[rev-vdW-DF2] InBNSb [P3m1]: calculated bandgap = 0.00 eV
[PBEsol] η2-CuAl [C2/m], C2/m symmetry prior to optimization: average DOS within approximately ±0.2 eV of the Fermi level = 0.208 states/eV per atom, energy relative to the P-1 phase = 1.06 meV atom⁻¹
[PBE] AgKB2H8 [P3m1]: calculated minimum direct energy gap = 3.212 eV
[MACE-MPA-0 (machine-learned potential)] BC8 germanium: mean atomic volume = 21.7 Å³/atom; vs experimental value: Ge (Fd-3m): volume 22.64 Å³/atom (298 K, diffraction)
[PBE] Ni2PtSi6 [P-3m1]: density = 6.123 g/cc, mean nearest-neighbor separation = 2.363 Å, lattice parameter along the a axis = 3.941 Å, cell length c = 9.697 Å, mean bond length between the Pt site and its 8 nearest neighbours = 2.489 Å
[r2SCAN] HfNbO4 [Cmmm]: mean atomic volume = 12.2 Å³/atom
[PBE] indium(III) antimonide-I, +2% [001] uniaxial strain, lateral dimensions fixed: calculated bandgap = 0.00 eV; vs experimental value: unstrained InSb (sphalerite, F-43m): band gap 0.17 eV (300 K, direct)
[PBEsol] rubidium tetrafluoromanganate(II) (Rb2MnF4) [I4/mmm], +0.75% biaxial strain parallel to (001): largest on-site spin moment = 4.490 μ_B, energy relative to the unstrained structure = 0.227 meV atom⁻¹, average of the two in-plane principal stresses (tension taken as positive) = 0.560 GPa
[PBEsol] Zr3HfO8 [P-4m2], under +3.6% shear between [110] and [001]: mean nearest-neighbor separation = 2.068 Å, minimum first-shell distance around Hf = 2.058 Å, longest Hf–neighbour distance in the first coordination sphere = 2.070 Å
[PBE] BiNa2SbO6 [R3], +1% biaxial strain in (0001), no Poisson relaxation: energy relative to the unstrained structure = 1.844 meV atom⁻¹, average of the two in-plane principal stresses (tension taken as positive) = 2.333 GPa
[LDA+U] ZnMgO2 [P3m1]: mean atomic volume = 11.5 Å³/atom
[optB88-vdW] aluminium oxyiodide (AlOI) [Pmmn]: calculated minimum direct energy gap = 2.058 eV
[PET-OMAD-S+D3(BJ) (machine-learned potential)] GaCuPCl [I2_12_12_1], -1% biaxial strain parallel to (100): energy relative to the unstrained structure = 0.764 meV atom⁻¹, average of the two in-plane principal stresses (tension taken as positive) = -0.640 GPa
[SevenNet-0 (machine-learned potential)] HfY2GeO7 [Cm]: bulk modulus B_0 = 107 GPa
[MACE-MPA-0 (machine-learned potential)] Sn5S4Se [Immm]: minimum optical phonon frequency ω_min at the Γ point (imaginary modes negative) = -80.20 1/cm
[CHGNet 0.3.0+D3(BJ) (machine-learned potential)] Nb3TaN4 [Pmm2], +3% [010] uniaxial strain: energy relative to the unstrained structure = 8.067 meV atom⁻¹, longitudinal stress in uniaxial tension (+) or compression (−) = 8.376 GPa
[PBE+D3(BJ)] lithium formate monohydrate (LiCH3O3), -0.5% biaxial strain parallel to (001) (remark: doubtful): directional harmonic mean hole mass ⟨1/m_h*⟩⁻¹ = 5.267 m0
[PBEsol] Zr4CdGeC2 [P-6m2]: mean atomic volume = 17.0 Å³/atom
[RPBE] ZrSi2O6 [C222]: formation energy from the elements = -2.71 eV/atom
[LDA] B12PbSn [P4/mmm], at 6 gigapascals: calculated minimum direct energy gap = 0.775 eV
[PBE] Ge2Si5 [Imma]: directional harmonic mean hole mass ⟨1/m_h*⟩⁻¹ = 0.216 m0
[PBEsol] Ce2BiAlO6 [P4/mmm]: density = 7.518 g/cc, mean nearest-neighbor separation = 2.113 Å, lattice parameter along the a axis = 5.692 Å, cell length c = 4.173 Å, mean bond length between the Bi site and its 6 nearest neighbours = 2.155 Å
[rev-vdW-DF2] Mo4SSeTe6 [P3m1], +2.25% [11-20] uniaxial strain, lateral dimensions fixed: calculated bandgap = 0.00 eV
[vdW-DF-cx] TiSiC2 [P63mc]: mean atomic volume = 11.8 Å³/atom
[PBEsol] CuCoTi2 [P4/mmm]: mean atomic volume = 13.3 Å³/atom
[PBE] GaInAs2 [P3m1], -3% biaxial strain in (10-10), no Poisson relaxation (remark: without LO-TO splitting): maximum zone-center phonon frequency (no LO-TO splitting) = 255 1/cm
[GW (G₀W₀@PBEsol)] lanthanum yttrium oxide (LaYO3) [P-3m1]: calculated minimum direct energy gap = 5.459 eV
[PBEsol] Zr2HfCN2 [Imm2], under +3.6% shear between [010] and [100]: mean nearest-neighbor separation = 2.274 Å, minimum first-shell distance around Hf = 2.257 Å, longest Hf–neighbour distance in the first coordination sphere = 2.284 Å
[PBE] Zr2CaBaO6 [P4/mmm]: lattice parameter along the a axis = 5.924 Å, cell length c = 4.183 Å, density = 5.155 g/cc, mean nearest-neighbor separation = 2.264 Å
[PBEsol] Sn3Ag2Au3Pt4 [P-3m1]: density = 15.45 g/cc, mean nearest-neighbor separation = 2.753 Å, lattice parameter along the a axis = 4.586 Å, cell length c = 11.46 Å, mean radius of the first coordination shell around the platinum site = 2.934 Å
[SevenNet-l3i5 (machine-learned potential)] HgCdSe2 [R3m]: mean atomic volume = 30.4 Å³/atom
[PBE] NbVO4 [P2_1], ferromagnetic configuration: magnetic moment = 0.33 μB per atom